Simulation summary

Calculations on hexagonal HfB<sub>2</sub> with PET-OMat-S (machine-learned potential) yield a volume per atom of 10 Å^3/atom. Experiment gives HfB2 (P6/mmm) a volume of 9.90 Å³/atom (diffraction).
With r2SCAN meta-GGA, we obtain for orthorhombic Ba<sub>2</sub>MgAs<sub>2</sub> (No. 36) a volume per atom of 33 Å^3/atom.
With PET-OMAD-S+D3(BJ) (machine-learned potential), we obtain for monoclinic Na<sub>2</sub>HgSiS<sub>2</sub>Se<sub>2</sub> (No. 5) a volume per atom of 22 Å^3/atom.
Calculations on barium nickelate (P6_3mc) (-1.5% uniaxial strain along [11-20]) with mBEEF yield a volume per atom of 13 Å^3/atom. Experiment gives unstrained BaNiO3 (P63mc) a volume of 13.20 Å³/atom (diffraction).
Calculations on cubic ScZnIn (No. 216) with r2SCAN meta-GGA yield a volume per atom of 21 Å^3/atom.
With vdW-DF-C09, we obtain for orthorhombic Al<sub>3</sub>NPAs (No. 44) ([010] axis strained uniaxially by +1%) a volume per atom of 18 Å^3/atom.
With MACE-MPA-0 (machine-learned potential), we obtain for triclinic Ag<sub>2</sub>InGaSeTe<sub>3</sub> (No. 1) (pressurized to 4 GPa) a volume per atom of 29 Å^3/atom.
Calculations on monoclinic Nb<sub>6</sub>Pt<sub>3</sub>CuNi<sub>2</sub> (No. 12) (pressurized to 20 GPa) with DFT (PBEsol) yield a volume per atom of 14 Å^3/atom.
Calculations on monoclinic Au<sub>2</sub>ZnSiSe<sub>2</sub>Te<sub>2</sub> (No. 5) with AM05 yield a volume per atom of 26 Å^3/atom.
Calculations on hexagonal YNiIn (No. 189) with AM05 yield a volume per atom of 19 Å^3/atom.
Calculations on tetragonal Al<sub>2</sub>GeTe (No. 122) with PET-MAD-S 1.6 (machine-learned potential) yield a volume per atom of 27 Å^3/atom.
With PET-OMAD-S (machine-learned potential), we obtain for rhombohedral Al<sub>4</sub>NAsSb<sub>2</sub> (No. 160) a volume per atom of 22 Å^3/atom.
With MS-PBEl, we obtain for hexagonal Fr<sub>6</sub>Se<sub>2</sub>IBr (No. 187) a volume per atom of 65 Å^3/atom.
Calculations on Ga4Se3S5 (P1) (+2.4% biaxial strain in the (001) plane) with r2SCAN meta-GGA yield a volume per atom of 25 Å^3/atom.
Calculations on orthorhombic ordered Ba<sub>0.5</sub>Ca<sub>0.5</sub>O (No. 51) with DFT (PBEsol) yield a volume per atom of 17 Å^3/atom.
Calculations on tetragonal SnBr<sub>4</sub> (No. 121) with PBEsol+D3 yield a volume per atom of 32 Å^3/atom. Measurements on SnBr4 (P21/c) find a volume of 38.96 Å³/atom (diffraction).
With HSE06 hybrid DFT, we obtain for rhombohedral NaCuF<sub>6</sub> (No. 166) (pressurized to 1.5 GPa) a volume per atom of 12 Å^3/atom.
With rigid-ion Morse (force field), we obtain for monoclinic GeZrSnO<sub>6</sub> (No. 8) a volume per atom of 12 Å^3/atom.
Calculations on orthorhombic ordered Mg<sub>3</sub>Si<sub>0.5</sub>Sn<sub>0.5</sub> (No. 38) with r2SCAN meta-GGA yield a volume per atom of 21 Å^3/atom.
Calculations on rhombohedral CdGaBiTe (No. 160) with r2SCAN meta-GGA yield a volume per atom of 34 Å^3/atom.
Calculations on tetragonal YFe<sub>2</sub>Si<sub>2</sub> (No. 139) with DFT-LDA yield a volume per atom of 14 Å^3/atom.
Calculations on tetragonal TaAu<sub>2</sub>Cu (No. 99) with DFT-LDA yield a volume per atom of 15 Å^3/atom.
With PET-OMat-S (machine-learned potential), we obtain for tetragonal SnGe<sub>2</sub>SiS<sub>8</sub> (No. 81) a volume per atom of 26 Å^3/atom.
With LAK, we obtain for Cs2AgBiBr6 (Fm-3m) a volume per atom of 38 Å^3/atom.
Calculations on Ga3AlN2P2 (P3m1) (-0.75% uniaxial strain along [11-20]) with DFT (PBEsol) yield a volume per atom of 15 Å^3/atom.
With DFT (PBEsol), we obtain for rhombohedral PbCdSeTe (No. 160) a volume per atom of 28 Å^3/atom.
With MS0, we obtain for tetragonal CdBi<sub>2</sub>SiN<sub>4</sub> (No. 121) (pressurized to 10 GPa) a volume per atom of 15 Å^3/atom.
Calculations on Mg2Si2PSbAs2 (C2) (+1.5% biaxial strain in the (001) plane) with DFT-LDA yield a volume per atom of 24 Å^3/atom.
With HSE03, we obtain for Au2In2SnSb (R3m) a volume per atom of 25 Å^3/atom.
Calculations on Er2SbO2 (I4/mmm) with DFT (PBEsol) yield a volume per atom of 19 Å^3/atom.
Calculations on TiZr2Zn3 (P4/mmm) with DFT (PBEsol) yield a volume per atom of 17 Å^3/atom.
With r2SCAN meta-GGA, we obtain for tetragonal Rb<sub>2</sub>TiCl<sub>4</sub>Br<sub>2</sub> (No. 139) (+1.6% (001) biaxial strain) a volume per atom of 30 Å^3/atom.